DFT results

Cu2TlS2 (I4/mmm, no. 139)
functional: DFT (LDA)
near-Fermi-level density of states (DOS, window half-width ≈ 0.2 eV): 0.507 states/eV per atom

TaWMo2N2 (P21/m, no. 11)
functional: SevenNet-0 (machine-learned potential)
remark: without LO-TO splitting
ω_max(Γ): 592 cm⁻¹

ordered Ge0.125Si0.875 (Amm2, no. 38), +1% biaxial strain in the (100) plane, other dimensions held
functional: Tersoff (force field)
E_strain: 2.850 meV atom⁻¹
⟨σ_∥⟩ (tension positive): 2.199 GPa

high-temperature clinoenstatite (MgSiO3) (C2/c), -0.75% biaxial strain in the (001) plane
functional: DFT (PBE)
average electron effective mass: 0.43 m_0

Sn2Si5Ge7 (Imm2, no. 44), Imm2 order with 29% unlike pairs
functional: PET-OMAD-S (machine-learned potential)
remark: without LO-TO splitting
ω_max(Γ): 388 cm⁻¹

Sc2InGaO6 (R3), -0.75% biaxial strain in the (0001) plane
functional: GLLB-SC
average electron effective mass: 0.50 m_0

indium trihydride (P-3m1, no. 164), at 12 GPa
functional: AM05
electronic DOS g(E_F): 0.158 states/eV per atom
average electron speed at the Fermi level: 7.860 10⁵ m/s

B2AlAs3 (Imm2, no. 44)
functional: GW (G0W0@PBE)
calculated minimum direct band gap: 1.367 eV

hcp Pb (P63/mmc)
functional: DFT (PBEsol)
cell volume per atom: 29.6 Å³/atom
expt.: volume = 29.31 Å³/atom (diffraction)

Sr3CoCrO6 (R-3c)
functional: PBE+U
net spin moment: 0.27 μB per atom

InGaMgO4 (R3m, no. 160)
functional: WC
calculated band-gap energy: 2.03 eV

Au5Bi (R32, no. 155)
functional: PW91
remark: doubtful
near-Fermi-level density of states (DOS, window half-width ≈ 0.2 eV): 0.249 states/eV per atom

Sr2ZnN2 (I4/mmm)
functional: DFT (PBEsol)
remark: without LO-TO splitting
ω_max(Γ): 661 cm⁻¹

B2NP (R3m), -2% biaxial strain in the (0001) plane
functional: B3LYP
calculated band-gap energy: 1.52 eV

SrLu2Mn2O7 (C2/m, no. 12)
functional: PBE+U
enthalpy of formation: -3.07 eV per atom

PbSi5C5Sn (P3m1), at 4 GPa
functional: rev-vdW-DF2
a: 3.099 angstrom
unit cell dimension c: 18.89 angstrom
crystallographic density D_x: 5.562 g/cm3
average nearest-neighbor distance: 1.992 angstrom
distance from lead to the closest atom in its first coordination shell: 2.771 angstrom
first-shell Pb bond distance (max.): 3.099 angstrom

Ti2S3Se, sheet, +2% uniaxial strain along a shortest lattice vector
functional: GFN1-xTB (tight binding)
E_strain: 1.875 meV atom⁻¹
in-plane uniaxial stress (+ tensile, − compressive): 0.925 N/m

ordered InP0.5As0.25Sb0.25 (R3m, no. 160), +1.6% biaxial strain in the (0001) plane
functional: GFN1-xTB (tight binding)
E_strain: 4.081 meV atom⁻¹
⟨σ_∥⟩ (tension positive): 1.407 GPa

TiSiC2 (P3m1)
functional: DFT (PBE)
lowest optical phonon frequency at Γ (imaginary shown as negative): 95.02 cm⁻¹

Sn3S4Se2 (P-3m1), +1.5% biaxial strain in the (0001) plane
functional: PBE+D3(BJ)
calculated minimum direct band gap: 0.938 eV

NbSn2Te6 (C2/m)
functional: PET-OMat-S (machine-learned potential)
G_H: 9.08 GPa
Young's modulus (Voigt–Reuss–Hill average): 24.76 GPa
Poisson's ratio ν_H in the Hill approximation: 0.363
longitudinal wave speed c_L in a polycrystal: 2.563 km/s
v_t (polycrystal): 1.187 km/s
θ_D from elastic constants: 126.2 K

orthorhombic germanium monosulfide
functional: revTPSS
cell volume per atom: 18.7 Å³/atom
expt.: volume = 20.54 Å³/atom (diffraction)

Hf3VN4 (Pm-3m, no. 221), on the lattice of Hf3TiN4
functional: DFT (PBEsol)
remark: doubtful: the run may have ended in a false, metastable or unconverged electronic or spin state
net spin moment: 0.00 μB per atom

HfSeTe (P3m1, no. 156)
functional: DFT (PBEsol)
near-Fermi-level density of states (DOS, window half-width ≈ 0.2 eV): 0.231 states/eV per atom
average electron speed at the Fermi level: 4.321 10⁵ m/s